Computed values

r²SCAN+rVV10 run on rhombohedral Na2MoBr6 [R-3], -3% uniaxial strain parallel to [11-20] finished: computed band gap = 0.00 eV
optPBE-vdW run on tetragonal MgCdS2 [I-42d] finished: ΔEf = -1.19 eV per atom
WC run on tetragonal AgTlTe [P4/nmm] finished: computed band gap = 0.39 eV
optB86b-vdW run on orthorhombic Ta2O5 [Cmmm] finished: mean atomic volume = 14.0 A^3/atom [expt.: Ta2O5 (Pmmm): volume = 12.73 Å³/atom (diffraction)]
LDA run on rhombohedral V2CAl [R-3m] finished: ΔEf = -0.49 eV per atom [expt.: V2CAl (P63/mmc): formation enthalpy = -188 kJ/mol (give or take 0.037, at 298 K, from a reaction's equilibrium temperature)]
r2SCAN run on orthorhombic Li2GeO3 [P212121] (remark: doubtful) finished: direction-averaged hole mass mh (harmonic mean) = 6.519 m0
PBEsol run on Zn2SSe [P63mc] finished: lowest q = 0 optical phonon frequency ν_opt (minus sign if imaginary) = 44.10 cm^-1, direction-averaged lattice contribution to the thermal conductivity at room temperature = 15.58 W/m-K, κL perpendicular to c at room temperature = 16.11 W/m-K, phonon thermal conductivity along the c-axis at room temperature = 14.53 W/m-K, κl,avg (300 K, no isotope scattering) = 16.29 W/m-K
PBEsol run on orthorhombic Pb4CGe3 [Amm2] finished: computed band gap = 0.00 eV
r2SCAN run on cubic NaYOsH6 [F-43m] finished: ε(0) = 11.3
r2SCAN run on orthorhombic TiTe [Pnma] finished: mean atomic volume = 21.6 A^3/atom [expt.: TiTe (P63/mmc): volume = 20.34 Å³/atom (diffraction)]
PBEsol run on orthorhombic ZrRhPdAu [Pmmm] finished: lowest q = 0 optical phonon frequency ν_opt (minus sign if imaginary) = 121.2 cm^-1
HSE06 run on tetragonal Au2InAl3 [P-4m2] finished: mean atomic volume = 19.5 A^3/atom
PBEsol+SOC run on tetragonal FeGe2 [I4/mcm], under 3 GPa finished: near-Fermi-level density of states (DOS, window half-width ≈ 0.2 eV) = 0.493 states/eV per atom, largest local magnetic moment (spin contribution) = 1.238 μB, maximum on-site orbital magnetic moment (absolute value) = 0.021 μB [expt.: FeGe2 (I4/mcm) at ambient pressure: ordered moment = 1 μB (for Fe, 4.2 K, approximate)]
r2SCAN run on rhombohedral BaCO3 [R3m] finished: mean atomic volume = 14.9 A^3/atom [expt.: BaCO3 (Pnma): volume = 15.22 Å³/atom (diffraction)]
SevenNet-0 (machine-learned potential) run on rhombohedral TiV5C3 [R3] finished: mean atomic volume = 11.3 A^3/atom
PBE0 run on trigonal Mg3Sb2 [P-3m1], +1.5% uniaxial strain parallel to [0001] finished: computed min. direct gap = 2.391 eV
r²SCAN-L run on tetragonal Ta3VCr8 [P-4m2] finished: near-Fermi-level density of states (DOS, window half-width ≈ 0.4 eV) = 1.100 states/eV per atom
MS1 run on monoclinic NaO3 [P21] (remark: doubtful: it includes the strain energy of another functional's geometry) finished: ΔEf = -0.54 eV per atom
MACE-MPA-0 (machine-learned potential) run on orthorhombic V2TaSn [Cmcm], in the Ti2TaSn lattice finished: lowest q = 0 optical phonon frequency ν_opt (minus sign if imaginary) = 60.31 cm^-1
HSE06 run on triclinic In2AlGaSe4 [P1], -1.6% biaxial strain parallel to (001) finished: computed min. direct gap = 1.217 eV
HSE06 run on rhombohedral MgCaO2 [R-3m] finished: computed band gap = 6.01 eV
r2SCAN run on B3AlAsSb3 [R3m] finished: near-Fermi-level density of states (DOS, window half-width ≈ 0.2 eV) = 0.146 states/eV per atom
r2SCAN run on Ba3P2O2Te6 [P-3m1] (remark: doubtful: the gap is so narrow that the bands may be crossed or inverted) finished: computed band gap = 0.04 eV
rev-vdW-DF2 run on rhombohedral NaTlO [R-3m] finished: mean atomic volume = 19.0 A^3/atom
PBEsol run on L12 Mn3Ge [Pm-3m] finished: near-Fermi-level density of states (DOS, window half-width ≈ 0.2 eV) = 1.126 states/eV per atom, average band velocity magnitude at EF = 1.857 10⁵ m/s, spin polarization around the Fermi energy = 63.15 %, largest local magnetic moment (spin contribution) = 1.688 μB [expt.: ordered moment = 0.87 μB (powder, for Mn, saturation magnetisation per Mn)]
r2SCAN run on monoclinic K2MgGeSe2S2 [C2] finished: ω_max(Γ) of the simulation cell = 379.6 cm^-1, mixing energy relative to K2MgGeSe4 and K2MgGeS4 in the I-42m structure = 5.341 meV per atom
TPSSh run on orthorhombic YGa3N4 [Pmm2] finished: computed band gap = 2.08 eV
MACE-MPA-0 (machine-learned potential) run on Na2CdGeS4 [I-4] finished: compression modulus = 28 GPa
PBEsol run on rhombohedral YCuSe2 [R-3m] finished: lowest q = 0 optical phonon frequency ν_opt (minus sign if imaginary) = 53.96 cm^-1, direction-averaged optical dielectric constant = 6.534, long-wavelength refractive index n∞ averaged over polarisation directions = 2.556, Δn (ne − no) = 0.172
r2SCAN run on zinc-blende AlN, -0.75% uniaxial strain parallel to [111] finished: energy relative to the unstrained structure = 0.902 meV per atom, uniaxial stress (tension positive) = -3.427 GPa
TASK run on rhombohedral CsLiS [R-3m] finished: electron effective mass = 0.72 m0
AM05 run on rhombohedral TiV2C2 [R-3m] finished: mean atomic volume = 10.3 A^3/atom